- monoclinic BiCaF8Sb (No. 8): DD-RSH-CAM calculated band gap 8.2 eV
- orthorhombic Pd3Zn (No. 47): vdW-DF-cx calculated band gap 0.0 eV
- monoclinic ordered In0.25Al0.75P0.5Sb0.5 (No. 8), biaxial ε∥ = -2%, (001) plane: evGW@r2SCAN calculated band gap 1.4 eV
- orthorhombic Al5Rh3 (No. 42): HISS calculated band gap 0.0 eV
- orthorhombic Au2NbW (No. 47): OFR2 calculated band gap 0.0 eV
- orthorhombic BaBeCaSb2 (No. 36), external pressure of 1.5 GPa: r2SCANh+SOC calculated band gap 0.6 eV
- rhombohedral AgCuF6 (No. 148), biaxial ε∥ = +1.2%, (11-20) plane: AM05 (remark: doubtful: a missing or small moment may come from starting with too little spin, or none) calculated band gap 0.0 eV
- orthorhombic Ge2Ir (No. 58): r2SCAN+rVV10 calculated band gap 0.0 eV
- Ca2CdO3 (P-3m1): HSE06 calculated band gap 3.7 eV
- orthorhombic Br2CaClK (No. 63): HSE06 calculated band gap 5.9 eV
- SnGe3SeTe3 (Pm): r2SCAN+rVV10 calculated band gap 0.4 eV
- cubic NZr, biaxial ε∥ = -1.6%, (110) plane: r2SCAN calculated band gap 0.0 eV; vs lab value: unstrained NZr (NaCl type, Fm-3m): band gap 0 eV (a metal, no gap)
- trigonal N6TiVZr4 (No. 156): HSE06 calculated band gap 0.0 eV
- TiHfZr2 (P4/mmm): LDA calculated band gap 0.0 eV
- orthorhombic RuV5 (No. 65), biaxial ε∥ = +0.75%, (100) plane: HISS+SOC calculated band gap 0.0 eV
- rhombohedral GeH6K2O6 (No. 148), lattice fixed to that of K2H6PbO6: Hartree-Fock calculated band gap 14.5 eV
- tetragonal Ag4Al (No. 87): PBEsol calculated band gap 0.0 eV
- Ga2C (P-3m1): WC calculated band gap 0.0 eV
- rhombohedral Br6CdSn (No. 148): PBEsol calculated band gap 0.9 eV
- tetragonal AlRh (No. 123), lattice fixed to that of AgAl: HSE03 calculated band gap 0.0 eV
- Al2B2PAs3 (Cm): mBJ calculated band gap 1.1 eV
- chalcopyrite AlCuTe2, biaxial ε∥ = -2.4%, (001) plane: GLLB-SC calculated band gap 2.5 eV; vs lab value: unstrained AlCuTe2 (I-42d): band gap 2.06 eV
- B19 PtV, -1.6% axial strain in the [010] direction: PBEsol calculated band gap 0.0 eV
- tetragonal Au4Pd3 (No. 139), lattice fixed to that of Au4Cu3: HSE06 calculated band gap 0.0 eV